Zn$_3$BN$_3$ (space group P4/mmm); DFT (PBEsol) (remark: without LO-TO splitting); highest Γ-point phonon frequency: 1717 cm⁻¹
VWMo$_2$Si$_8$ (space group P4/mmm); r2SCAN+SOC; formation energy from the elements: -0.41 eV/atom
TaNiSi (space group F-43m), ε$_{biax}$ = +2% in the (001) plane; hybrid DFT (HSE06); calculated VBM–CBM gap: 0.00 eV
LuAgOS (space group Cmme); r2SCAN+D3(BJ); CBM effective mass: 0.88 m0
W10CuAg (space group Immm); DFT (r2SCAN); mean density of states in a window of roughly ±0.4 eV centred on E$_F$: 0.773 states/eV per atom; frequency of the highest optical mode at Γ in the computed cell: 207.3 cm⁻¹; mixing energy relative to W$_5$Ag and W$_5$Cu in the Cmmm structure: 0.275 meV per atom
gamma-InSe; r2SCAN+D3(BJ); mean atomic volume: 29.6 A^3/atom
Li$_3$YAs$_2$ (space group C2/m); hybrid DFT (HSE06); mean atomic volume: 17.3 A^3/atom
SrCuBi (space group P6$_3$/mmc); DFT (r2SCAN); lattice parameter a: 4.631 Å; c-axis length: 8.947 Å; theoretical density: 7.197 g/cm^3; mean nearest-neighbour (NN) spacing: 2.945 Å [observed: a = 4.62, c = 8.84 Å (single crystal, single-crystal X-ray photographs)]
Sr$_2$LuWO$_6$ (space group C2/m), shear strain of +4.5% between the [100] and [010] directions; DFT (r2SCAN); min. optical phonon freq. at Γ (imag. as negative): 47.94 cm⁻¹
LuCuSn (space group P6$_3$mc); BEEF-vdW; mean density of states in a window of roughly ±0.2 eV centred on E$_F$: 0.167 states/eV per atom
Zr$_2$AuZn (space group Pmmm); HISS+SOC; mean density of states in a window of roughly ±0.2 eV centred on E$_F$: 0.642 states/eV per atom; Fermi velocity averaged over the Fermi surface: 5.458 10⁵ m/s
SiN (space group Pnnm); hybrid DFT (HSE06); calculated VBM–CBM gap: 2.66 eV